Simulation summary

formula; symmetry; method; result; expt.
InSiHSe4; P2_1; r2SCAN+rVV10; calculated smallest direct band-gap energy E_g,dir 1.89 eV; -
Na2Zn3As2Te; P63mc; HSE06 hybrid DFT; calculated smallest direct band-gap energy E_g,dir 1.33 eV; -
YAu3F6; P-31m; HSE06 hybrid DFT; calculated smallest direct band-gap energy E_g,dir 2.39 eV; -
NbSbO4; P-1; r2SCAN meta-GGA; calculated smallest direct band-gap energy E_g,dir 3.20 eV; NbSbO4 (Pna21): band gap = 3.1 eV (powder)
TlAuTe; P2_13; HSE06 hybrid DFT; calculated smallest direct band-gap energy E_g,dir 1.37 eV; -
NbO2(OCN); P21/m; rev-vdW-DF2; calculated smallest direct band-gap energy E_g,dir 2.82 eV; -
Ba6CdSn3Nb2O18; I4/m; HSE06 hybrid DFT; "calculated smallest direct band-gap energy E_g,dir 3.16 eV; calculated E_gap with SO coupling 3.16 eV"; -
Hf3GeO8; I-42m; HSE06 hybrid DFT; calculated smallest direct band-gap energy E_g,dir 6.59 eV; -
Y2TiSiO7; Cm; HSE06 hybrid DFT; calculated smallest direct band-gap energy E_g,dir 6.28 eV; -
Sr2PdTiO6; P-62c; HSE06 hybrid DFT; calculated smallest direct band-gap energy E_g,dir 3.42 eV; -
CsSbSe4; C2/c; r2SCAN+rVV10; calculated smallest direct band-gap energy E_g,dir 1.42 eV; -
Rb2OsRe2O12; I4_1/a; r2SCAN meta-GGA; calculated smallest direct band-gap energy E_g,dir 2.62 eV; -
TeSe2; C2; HSE06 hybrid DFT; calculated smallest direct band-gap energy E_g,dir 0.80 eV; -
MgZnO2; P4/mmm; HSE06 hybrid DFT; "calculated smallest direct band-gap energy E_g,dir 4.68 eV; ρ_calc 5.30 g cm⁻³; decomposition energy ΔE_d (compound minus competing phases) 62 meV per atom"; MgZnO2 (alloy, P63mc): band gap = 4.5 eV (film)
KBaScF6; F-43m; r2SCAN meta-GGA; calculated smallest direct band-gap energy E_g,dir 7.88 eV; -
SbF3; Aea2; PBE0; "calculated smallest direct band-gap energy E_g,dir 7.34 eV; ρ_calc 4.16 g cm⁻³"; SbF3 (orthorhombic, Ama2): density = 4.38 g/cm³ (298 K)